DFT-r2SCAN run on monoclinic Nb₆C₅ finished: net magnetic moment μ = 0.00 μB per atom
DFT-r2SCAN run on V₆Ga₂H [P-4m2, #115] finished: net magnetic moment μ = 0.06 μB per atom
r2SCAN+rVV10 run on HgGa4Sb4Te [R3m] finished: net magnetic moment μ = 0.00 μB per atom
DFT-r2SCAN run on Ti₃O₄ [I4/mmm, #139] finished: net magnetic moment μ = 0.00 μB per atom
DFT-r2SCAN run on Ba₅Nb₄O₁₅ [P-3m1, #164] finished: net magnetic moment μ = 0.00 μB per atom
DFT-r2SCAN run on La₂ZnO₄ [Cmce, #64] finished: net magnetic moment μ = 0.00 μB per atom
DFT-r2SCAN run on In2Si2O7 [P21/c] finished: net magnetic moment μ = 0.00 μB per atom
DFT-r2SCAN run on WSi [P4/nmm] finished: net magnetic moment μ = 0.00 μB per atom
DFT-r2SCAN run on LaMn2Si2 [I4/mmm] finished: net magnetic moment μ = 0.00 μB per atom [measured: net moment = 0.688 μB/atom (give or take 0.08, the ferromagnetic component of a canted order, at 3 K, by neutron diffraction, on a powder)]
DFT-r2SCAN run on CuScSeS [C2/m, #12] finished: net magnetic moment μ = 0.00 μB per atom
r2SCAN+rVV10 run on BaCdS2 [Pnma] finished: net magnetic moment μ = 0.00 μB per atom
DFT-r2SCAN run on Cd3Te2S [P3m1] finished: net magnetic moment μ = 0.00 μB per atom
DFT-r2SCAN run on Sc₃AlO₆ [R-3, #148] finished: net magnetic moment μ = 0.00 μB per atom
DFT-r2SCAN run on CaEuAgSi3 [Fmmm] finished: net magnetic moment μ = 0.00 μB per atom
DFT-r2SCAN run on La₂Hf₂O₇ pyrochlore finished: net magnetic moment μ = 0.00 μB per atom
r2SCAN+rVV10 run on CaBiO₂I [I4mm, #107] finished: net magnetic moment μ = 0.00 μB per atom
DFT-r2SCAN run on CrBO3 [R-3c] finished: net magnetic moment μ = 0.00 μB per atom
r2SCAN+D4 run on AsTeSe₂ [C2/c, #15] finished: net magnetic moment μ = 0.00 μB per atom
r2SCAN+rVV10 run on alpha-GaO(OH) [Pnma] finished: net magnetic moment μ = 0.00 μB per atom
DFT-PBEsol run on NbSn₂ [Fddd, #70] finished: net magnetic moment μ = 0.00 μB per atom
DFT-r2SCAN run on Y₃Cu₄Si₄ [Immm, #71] finished: net magnetic moment μ = 0.00 μB per atom
DFT-r2SCAN run on Sc2HfN3 [P-3m1] finished: net magnetic moment μ = 0.00 μB per atom
DFT-r2SCAN run on ScPt2Si [Cmcm] finished: net magnetic moment μ = 0.00 μB per atom
r2SCAN+rVV10 run on TiTe3 [P21/m] finished: net magnetic moment μ = 0.00 μB per atom
DFT-r2SCAN run on WC-type VN [P-6m2, #187] finished: net magnetic moment μ = 0.00 μB per atom
DFT-r2SCAN run on Pd₇AuAs₂ [I4/mmm, #139] finished: net magnetic moment μ = 0.00 μB per atom
DFT-r2SCAN run on Y4In2O [I4/mmm] finished: net magnetic moment μ = 0.00 μB per atom